Calculated properties

We ran r²SCAN on Be₂Cd₂SeTe₃ [Amm2] and found that its formation energy is -0.51 eV/atom. We ran GGA-PBEsol on HgBe4S5 [I-4m2] (remark: without LO-TO splitting) and found that its highest zone-center phonon frequency is 634 cm-1. We ran AK13 on Cd₂Zn₂SSe₃ [Amm2] and found that its mean electron effective mass is 0.22 m_e. When Zr₃NbN₄ [Pm-3m] is calculated with GGA-PBEsol (remark: without LO-TO splitting), the highest zone-center phonon frequency is 518 cm-1. We ran r²SCAN on tetragonal FeSi₂ and found that its lattice constant a is 2.680 Å, its lattice constant c is 5.107 Å, its density is 5.072 g/cm³, its mean distance to the nearest neighbour is 2.340 Å and its mean distance from Si to its 5 nearest neighbours is 2.345 Å. Measurements on it find a = 2.69 Å (ζ, tP3) and a density of 4.74 g/cm³ (tetragonal, 298 K). We ran r²SCAN on CdZnS₂ [Cm] and found that its mean distance from Cd to its 4 nearest neighbours is 2.533 Å. We ran PBEsol+DMFT on BaIrRhB₂ [I-4m2] and found that its calculated band gap is 0.00 eV. We ran GGA-PBEsol on NaCuS [P6₃/mmc] and found that its elastic Debye temperature is 347.9 K. When ZrNi₂Si₂ [I4/mmm] (-2.25% isotropic strain within the (110) plane) is calculated with r2SCAN+rVV10, the volume is 13.2 Å³/atom. In experiments on unstrained ZrNi2Si2 (I4/mmm), the volume is 13.61 Å³/atom (diffraction). We ran GGA-PBEsol on TiMoCAs [P-6m2] and found that its formation energy is -0.66 eV/atom. We ran r²SCAN on B₃P₂Sb [Imm2] and found that its volume is 13.5 Å³/atom. We ran SCAN on MgPt₂In [Fm-3m] (remark: doubtful: it includes the strain energy of another functional's geometry) and found that its formation energy is -0.77 eV/atom. When ScSbTi₄O₁₁ [Cm] is calculated with r²SCAN (remark: doubtful: the cell and its end members may not have kept one structure), the energy of mixing from Sc2Ti4O11 and Sb2Ti4O11 in the C2/m structure is 15.56 meV/atom. We ran DFT-LDA on Ga₂Al₃P₄As [Imm2] (under an applied pressure of 8 GPa) (remark: without LO-TO splitting) and found that its highest zone-center phonon frequency is 504 cm-1. When TaCoSi [F-43m] is calculated with r²SCAN, the mean electron effective mass is 1.51 m_e. We ran HSE on Hf₄RhIn [P4/mmm] (+2.4% isotropic strain within the (001) plane) and found that its volume is 20.7 Å³/atom. When MoNb₄CN₄ [P3m1] is calculated with GGA-PBEsol, the bulk modulus is 335 GPa. When Sc2BiSe [R-3m] is calculated with MS-B86bl, the density of states within about 0.2 eV of the Fermi level is 0.498 states/eV per atom and the mean Fermi velocity is 4.579 10⁵ m/s. When CsZn₄BiAs₂ [P4/mmm] (-1% [001] uniaxial strain) is calculated with HISS, the volume is 25.3 Å³/atom. When TaWV₂Ge₂ [P4mm] is calculated with r2SCAN+D3(BJ) (remark: doubtful: the cell and its end members may not have kept one structure), the energy of mixing from TaVGe and WVGe in the P4/nmm structure is 3.269 meV/atom. We ran GGA-PBEsol on YScO₄ [Cm] (-1% isotropic strain within the (010) plane) and found that its static dielectric constant is 13.2. When SnZrI₆ [R-3] is calculated with r²SCAN (remark: without LO-TO splitting), the highest zone-center phonon frequency is 159 cm-1. When MgSeO4 [I-4] is calculated with MACE-MPA-0 (machine-learned potential), the elastic constant C44 is 6.65 GPa, the Poisson's ratio (Hill average) is 0.262, the longitudinal speed of sound in a polycrystal is 3.245 km/s, the transverse speed of sound in a polycrystal is 1.843 km/s and the elastic Debye temperature is 226.2 K. When Ag2Pd2Al3 [Imm2] is calculated with HSE (remark: doubtful: it relaxed to a cell whose proportions differ from the given one's by over 8%), the density of states within about 0.4 eV of the Fermi level is 0.271 states/eV per atom and the energy of mixing from Ag4Al3 and Pd4Al3 in the Immm structure is -36.65 meV/atom. When ZnLuNO [Pmma] is calculated with HSE, the calculated band gap is 2.18 eV. When CdHg₃O₄ [Pm] (-1% isotropic strain within the (010) plane) is calculated with BEEF-vdW, the volume is 16.8 Å³/atom. We ran r²SCAN on RbKAuP [P21/m] and found that its mean distance from the P site to its 2 nearest neighbours is 2.404 Å. When SnSe₂ [R-3m] is calculated with HSE06+D3(BJ), the volume is 25.1 Å³/atom. Experimentally, SnSe2 (P-3m1) has a volume of 25.74 Å³/atom (diffraction). When WMo₂ [P4/mmm] (lattice parameters set to TaMo₂ values) is calculated with HISS, the density of states within about 0.2 eV of the Fermi level is 0.363 states/eV per atom. When MgMoRh₂ [Cmmm] is calculated with SevenNet-l3i5 (machine-learned potential), the volume is 15.3 Å³/atom. We ran WC on InGaPSb [Pmm2] (+1% isotropic strain within the (100) plane) and found that its energy relative to the unstrained cell is 2.042 meV/atom and its mean in-plane stress, positive in tension is 1.186 GPa. We ran HSE03+SOC on HfAg [Pmma] and found that its calculated band gap is 0.00 eV.